{"formula": "Au3Cu", "sg": "Pm-3m", "xc": "PET-OMat-S (machine-learned potential)", "volume per atom [Å³/atom]": 16.5, "experiment": "volume 15.58 Å³/atom (diffraction)"}
{"formula": "MgLi4", "sg": "C2/m", "case": "(100) surface plane, film thickness 6.8 Å", "xc": "GGA-PBEsol", "E_surf [J m⁻²]": 0.59}